Calculated properties

ordered LiMg0.5Zn0.5P [I-42d]
functional: r²SCAN
r2SCAN electronic dielectric constant: 7.38

Sn2Te5 (tin telluride) [C2/m]
functional: r²SCAN+rVV10
modulus of elasticity in shear: 11 GPa
Young's modulus: 29 GPa

titanium monoantimonide (TiSb) [P2_13], (210) face
functional: r²SCAN
vacuum work function: 4.2 eV

Gd7Cu16ZnO32 [P1]
functional: r²SCAN+U
volume per atom: 11 Å³ per atom

BiAl3Te6 (bismuth aluminum telluride) [C2/m]
functional: HSE06
calculated band gap: 1.2 eV

RaIrO3 (radium iridium oxide) [Pnma]
functional: r²SCAN
remark: the magnetic order is undecided
net magnetization: 0.1 Bohr magnetons per atom

Rb2Ge2SiO7 (010) surface [Cc]
functional: r²SCAN+rVV10
VBM depth below vacuum: 4.3 eV

MgNaKGeO4 [I-4]
functional: HSE06
volume per atom: 14 Å³ per atom

tantalum phosphide (TaP) [P6_3/mmc], (10-10) face
functional: r²SCAN
surface energy γ: 1.9 J m-2

BiHgRe2Nb2Ti2 [Cmcm]
functional: r²SCAN
crystallographic density Dx: 11.64 g/cm3
E_coh per atom: 5.26 eV atom⁻¹
DOS(EF): 0.577 per eV per atom

barium carbide (BaC2) [R-3m]
functional: the study of doping limits (r²SCAN, against HSE06's band edges)
n-type pinning energy below the CBM: -1.26 eV

zircon-type hafnium silicate, H interstitial defect
functional: r²SCAN
interstitial hydrogen binding energy: -3.33 eV
ΔV on adding one H atom: 2.2 Å³
change in total cell magnetisation on addition of one hydrogen atom: 1 μ_B

Ca2W3O8 (calcium tungsten oxide) [Cm], neutral O monovacancy
functional: r²SCAN+U
net magnetic moment of the vacancy supercell relative to the pristine supercell: 0.00 μ_B

TaIr4Ge (tantalum iridium germanide) [C222]
functional: r²SCAN
crystallographic density Dx: 18.59 g/cm3
E_coh per atom: 7.22 eV atom⁻¹
DOS(EF): 0.327 per eV per atom

Ti12AgB6O6N6 (0001) surface [P-62m]
functional: r²SCAN
vacuum work function: 3.3 eV

Ca5Al6V4O24 (calcium aluminum vanadium oxide) [C2]
functional: HSE06
formation energy: -2.9 eV atom⁻¹

NdMnTi2O6 (neodymium manganese titanium oxide) [P4_2/nmc]
functional: r²SCAN
crystallographic density Dx: 5.79 g/cm3
energy relative to competing phases: 32 meV/atom
DOS(EF): 0.23 per eV per atom

Sc-Ir-Hg compound Sc4Ir3Hg2 [R-3m]
functional: r²SCAN
modulus of elasticity in shear: 30 GPa
Young's modulus: 83 GPa

KSr2Ni5Ge5 [P4/nmm]
functional: r²SCAN+rVV10
net magnetization: 0.0 Bohr magnetons per atom

SrSi6N8 [Pmn21]
functional: r²SCAN
volume per atom: 12 Å³ per atom
measured: SrSi6N8 (Imm2): volume 11.64 Å³/atom (diffraction)

ThCuAsO [P4/nmm], (102) surface
functional: r²SCAN
remark: on (102), nearest to O
energy barrier for dissociating gaseous H2 on the surface (r²SCAN): 0.73 eV
dissociation barrier of adsorbed H2 (r2SCAN): 0.85 eV
r2SCAN transition-state energy for H2 dissociation: 0.73 eV

Th-Au-In-Al compound ThAu2InAl [Pnma], (001) face
functional: r²SCAN
remark: on (001), with the saddle 0.48 eV below the gas
energy barrier for dissociating gaseous NH3 on the surface (r²SCAN): 0.00 eV

NbReO6 [P-1], (110) surface
functional: HSE06, as a correction to r²SCAN+rVV10
ionization potential from the HSE06 hybrid functional: 9.28 eV
depth of the HSE06 conduction band edge below the vacuum level at the most stable surface: 6.89 eV

FeB-type MnB [Pnma]
functional: r²SCAN
modulus of elasticity in shear: 194 GPa
Young's modulus: 471 GPa

PdPtSe2 (palladium platinum selenide) [P2_1/c]
functional: r²SCAN
crystallographic density Dx: 9.50 g/cm3
energy relative to competing phases: 8 meV/atom
E_coh per atom: 4.09 eV atom⁻¹

Cu5Sn6Sb2 (copper tin antimonide) [R-3m], (0001) face
functional: r²SCAN+rVV10
surface energy γ: 0.5 J m-2

Nb-Au compound Nb3Au2 [I4/mmm], (001) face
functional: r²SCAN+rVV10
surface energy γ: 2.0 J m-2

IrPt6ZnSi4 (iridium platinum zinc silicide) [P-43m]
functional: OFR2
formation energy: -0.6 eV atom⁻¹

Cu2SiS3 [Imm2]
functional: r²SCAN
volume per atom: 17 Å³ per atom

Cu2MgRe2Cl12 (copper magnesium rhenium chloride) [P2]
functional: r²SCAN+rVV10
net magnetization: 0.0 Bohr magnetons per atom

NaAlO2 [Pna21]
functional: r²SCAN
modulus of elasticity in shear: 47 GPa
Young's modulus: 119 GPa

Ca3CdO4 [P4/mmm], N on O's site
functional: r²SCAN+rVV10, against HSE06's band edges
donor transition level below the conduction band minimum: 2.45 eV
defect acceptor level above the valence band edge: 1.57 eV
distance of the deepest charge transition level from the closer band edge: 1.57 eV